Calculated properties

1. Ag₂Cu₃ (I4/mmm): BEEF-vdW formation energy per atom 0.1 eV atom⁻¹
2. Sc₂S₂Se (R3̄m): rev-vdW-DF2 formation energy per atom -1.9 eV atom⁻¹
3. Mg2ZrPbO6 (R3), on the lattice of Mg2ZrSnO6: hybrid DFT (HSE06) computed band gap 4.1 eV
4. LiAgGa2Sn2Se8 (Imm2): DFT (r2SCAN) atomic volume 24 Å3/atom
5. W₂MnPtNi₂ (P4mm), +0.8% biaxial strain in the (100) plane: SOGGA net magnetization 0.0 μB per atom
6. BaTeCl₆ (C2): DFT (r2SCAN) direction-averaged hole mass mh (harmonic mean) 0.679 m_0
7. AmSb (R-3m): PBEsol+SOC density of electronic states g(E) within roughly 0.4 eV on either side of the Fermi level 2.019 states/eV per atom, max. atomic spin moment ms 5.950 μB, maximum on-site orbital magnetic moment (absolute value) 1.079 μB
8. CdO (Fm3̄m), +1.5% uniaxial strain along [001]: PET-OMAD-S (machine-learned potential) (remark: without LO-TO splitting) top zone-centre optical mode 276 1/cm [lab value: unstrained CdO (rocksalt, Fm-3m): highest zone-centre phonon 262 cm⁻¹ (infrared measurements)]